Calculated properties

At the DFT-HSE06 level, the (101) surface of Zr5Ga3 (I4/mcm) (11.9 Å film) shows a calculated band gap E_g of 0.00 eV. Experiment gives bulk Zr5Ga3 (phase not stated) a band gap of 0 eV (a metal, no gap). According to HISS, a Si dopant on an O site (Si_O) (next to 2 Nb and 1 Sc) in wolframite-type scandium niobate (P2/c, No. 13) (with 12.5% silicon) has a calculated widest gap in the density of states around E_F of 2.500 eV and a calculated E_gap (HOMO-LUMO) of 1.907 eV. As measured, ScNbO4 (P2/c) has an optical gap of 4.8 eV (from a fit with excitons, not a Tauc plot, at room temperature, by diffuse reflectance, on a powder). At the DFT-HSE06 level, a (001) slab of CaIr4Si2 (P42/mnm, No. 136) (film thickness 7.6 Å) shows a work function Φ of 4.62 eV. According to SevenNet-l3i5 (machine-learned potential), La6GeTe3S2 (C2/m, No. 12) has an enthalpy of formation of -1.69 eV/atom. According to EV93, YCu3Ga2 (P6/mmm, No. 191) has a near-Fermi-level density of states (DOS, window half-width ≈ 0.4 eV) of 0.469 states/eV per atom. At the DFT-r2SCAN level, Hf substituting for W in scheelite-type BaWO4 (I41/a) (1 in 8) shows a lattice parameter a of 5.673 Å, a unit-cell parameter c of 12.63 Å, a mean dopant–neighbour distance over the 4 closest atoms of 1.955 Å and a change in average atomic volume of 0.619 %. At the DFT-r2SCAN level, an As dopant on a Sb site (As_Sb) (site 2 of 3) in Ba2Rh3PdSb4 (C222, No. 21) (1/12 substitution) shows a substitution energy E_sub of 0.05 eV. According to DFT-HSE06, Li4Si2TeSe4S (Cm, No. 8) has a harmonic mean of the directional hole effective masses of 1.212 mₑ and a mixing enthalpy with respect to Cmc21 Li2SiSe2S and Cmc21 Li2SiTeSe2 of 11.12 meV per atom. At the vdW-DF-cx level, a Li dopant on a Ge site (Li_Ge) in phenacite-type germanium(IV) nitride (1/18 substitution) shows a calculated widest gap in the density of states around E_F of 1.677 eV and a calculated E_gap (HOMO-LUMO) of 0.000 eV. At the DFT-PBEsol level, a neutral Fe-on-Co antisite in FeCoSb4 (P2/m) (24-atom cell) shows a near-Fermi-level density of states (DOS, window half-width ≈ 0.4 eV) of 0.622 states/eV per atom, a spin polarization P close to the Fermi level of -15.25 %, a net spin magnetization integrated over the cell of 2.598 Bohr magnetons and a largest single-site spin moment (m_max) of 0.740 Bohr magnetons. At the MACE-MPA-0 (machine-learned potential) level, a neutral vacant Cs site (Vac_Cs) in Cs2Lu2Bi2S (I4/mmm, No. 139) (35-atom supercell, referenced to the pure elements) shows a formation enthalpy of 0.84 eV. At the DFT-r2SCAN level, a neutral interstitial Li atom (Li_i) in ordered ZnSe0.8Te0.2 (Imm2, No. 44) (periodic cell with 30 atoms) shows a maximum host-atom displacement Δr_max of 0.217 Å. At the DFT-HSE06 level, Cd4Zn2S3Te3 (Cm) shows a mass density of 5.242 g/cm3, a mean nearest-neighbour (NN) spacing of 2.545 Å, a lattice parameter a of 22.78 Å, a unit-cell edge length b of 4.254 Å, a unit-cell parameter c of 6.925 Å and a cell angle beta (conventional cell) of 90.13 degrees. At the DFT-r2SCAN level, RbCuMnTeS (C2221) (remark: not the ground state; doubtful) shows a harmonic mean of the directional hole effective masses of 0.660 mₑ. According to DFT-HSE06, a Bi dopant on a Zn site (Bi_Zn) in ZnBF5 (C2/c, No. 15) (1/4 substitution) (remark: doubtful: two programs disagree under PBEsol) has a largest single-site spin moment (m_max) of 0.231 Bohr magnetons. According to r2SCAN+D3(BJ)-ATM+SOC, a (11-20) slab of SrCaNI (R-3m, No. 166) (film thickness 5.8 Å) (remark: doubtful: it includes the strain energy of another functional's geometry) has a γ_surf of 0.77 J m-2. According to DFT-PBEsol, Fe2Co5 (C2/m, No. 12) has a magnetic moment of 1.65 Bohr magnetons per atom. At the DFT-r2SCAN level, NbSi (P213) shows a lattice parameter a of 5.044 Å, a mass density of 6.263 g/cm3, a mean nearest-neighbour (NN) spacing of 2.556 Å and a shortest interatomic distance of 2.556 Å. At the DFT-PBEsol level, a (100) slab of BaAuAl2Ge (I4mm, No. 107) (film thickness 13.3 Å) shows a near-Fermi-level density of states (DOS, window half-width ≈ 0.2 eV) of 0.446 states/eV per atom. According to rVV10, ordered MoSe1.5S0.5 (P-1, No. 2) has an enthalpy of formation of -0.55 eV/atom. According to DFT-r2SCAN, a (010) slab of ordered Sr0.5Ca0.5O2 (C2/m, No. 12) (film thickness 9.5 Å) has an ionization potential of 3.90 eV. At the DFT-r2SCAN level, ZnAlNO (Pca21) shows an enthalpy of formation of -1.73 eV/atom. At the DFT-r2SCAN level, a (001) slab of TiCoAl (Cmcm, No. 63) (film thickness 8.0 Å) shows a mean nearest-neighbour (NN) spacing of 2.372 Å, a vertical distance between the film's topmost and bottommost nuclei of 6.166 Å and a shortest interatomic distance of 2.289 Å. According to r2SCAN+rVV10, a neutral vacant Fe site (Vac_Fe) in quadruple perovskite YFe4Cu3O12 (Im-3, No. 204) (periodic cell with 40 atoms) has a near-Fermi-level density of states (DOS, window half-width ≈ 0.4 eV) of 0.242 states/eV per atom, a spin polarization P close to the Fermi level of -17.66 %, a net spin magnetization integrated over the cell of 21.28 Bohr magnetons and a largest single-site spin moment (m_max) of 3.708 Bohr magnetons.